Simulation summary

GeSi₃C₃Sn (No. 156) / PBEsol / cell volume per atom 13.9 A^3/atom
Pb₂CGe (No. 160), uniaxially strained by +1.5% along [0001] / r2SCAN / cell volume per atom 25.4 A^3/atom
ZrNbP₂ (No. 187), P = 5 GPa / LDA / cell volume per atom 16.0 A^3/atom
CaCoGa₆ (No. 123) / MACE-MPA-0 (machine-learned potential) / cell volume per atom 18.4 A^3/atom
W₃Mo₂Ru₅ (No. 123) / MACE-MPA-0 (machine-learned potential) / cell volume per atom 15.0 A^3/atom
Cr2Ir3Cu (P4/mmm) / SevenNet-0 (machine-learned potential) / cell volume per atom 13.4 A^3/atom
Hf₂TiVO₈ (No. 25), P = 1.5 GPa / r2SCAN / cell volume per atom 12.4 A^3/atom
TiFe3Al2 (P4/mmm), -1.2% biaxial strain in the (001) plane / PBEsol / cell volume per atom 11.7 A^3/atom
Al3P2Sb (Immm) / MACE-MPA-0 (machine-learned potential) / cell volume per atom 18.7 A^3/atom
Ti₃V₂Hf₃ (No. 71), P = 12 GPa / r2SCAN / cell volume per atom 16.5 A^3/atom
AuAsSe (No. 11) / PBEsol / cell volume per atom 20.0 A^3/atom
Zn₃WN₄ (No. 121) / PBEsol / cell volume per atom 12.1 A^3/atom
NbTi₂SSe₅ (No. 156) / r2SCAN+rVV10 / cell volume per atom 21.6 A^3/atom
TiO2 (Fd-3m) / LDA / cell volume per atom 23.8 A^3/atom [experiment: TiO2 (P42/mnm): volume 10.41 Å³/atom (diffraction)]
HgTe (F-43m), -3% biaxial strain in the (110) plane / r2SCAN-L / cell volume per atom 35.4 A^3/atom [experiment: unstrained HgTe (F-43m): volume 33.50 Å³/atom (diffraction)]
Mo (Fm-3m) / PBEsol+SOC / cell volume per atom 15.6 A^3/atom [experiment: Mo (Im-3m): volume 15.58 Å³/atom (diffraction)]
Zr5NiZn4 (P4/mmm), +1.6% biaxial strain in the (001) plane / MACE-MPA-0 (machine-learned potential) / cell volume per atom 18.3 A^3/atom
Zr₃GaN (No. 63), uniaxially strained by +1% along [001] / PBEsol / cell volume per atom 16.8 A^3/atom
Pb3Be2S5 (R3m) / rev-vdW-DF2 / cell volume per atom 22.1 A^3/atom
hanawaltite (Hg₇O₃Cl₂), under biaxial strain of +1% in the (001) plane / LDA (remark: doubtful: it relaxed to a cell whose proportions differ from the given one's by over 8%) / cell volume per atom 21.0 A^3/atom [experiment: unstrained Hg7O3Cl2 (Pbcm): volume 22.02 Å³/atom (diffraction)]
MgHg3S4 (R3m), +2.4% biaxial strain in the (0001) plane / PBEsol / cell volume per atom 25.3 A^3/atom
NbCo₂Ge (No. 225) / SCAN / cell volume per atom 13.1 A^3/atom
LaY₃Ag₂ (No. 123), uniaxially strained by +2.4% along [110] / HSE06 / cell volume per atom 28.6 A^3/atom
ScSb₃Se₄Te₂ (No. 8), uniaxially strained by -2% along [010] / rev-vdW-DF2 / cell volume per atom 28.4 A^3/atom
Cd₂MoWO₈ (No. 82) / PBEsol / cell volume per atom 12.4 A^3/atom
Ta₃W₃Mo₂ (No. 71), uniaxially strained by -1.2% along [001] / PBEsol / cell volume per atom 16.2 A^3/atom
MgLuCu2 (Fm-3m) / r2SCAN+D4 / cell volume per atom 17.0 A^3/atom
Lu₈O₈H₇F (No. 160), P = 20 GPa / r2SCAN+SOC / cell volume per atom 10.4 A^3/atom
SrPtPb (No. 198), under biaxial strain of -1.5% in the (001) plane / r2SCAN / cell volume per atom 29.7 A^3/atom
TaMo₃ (No. 71), uniaxially strained by +1% along [001] / PET-OMAD-S (machine-learned potential) / cell volume per atom 15.9 A^3/atom
CuZnInSe₃ (No. 8) / MACE-MPA-0+D3(BJ) (machine-learned potential) / cell volume per atom 23.8 A^3/atom
TiPt₂Al (No. 225) / r2SCAN+SOC / cell volume per atom 15.2 A^3/atom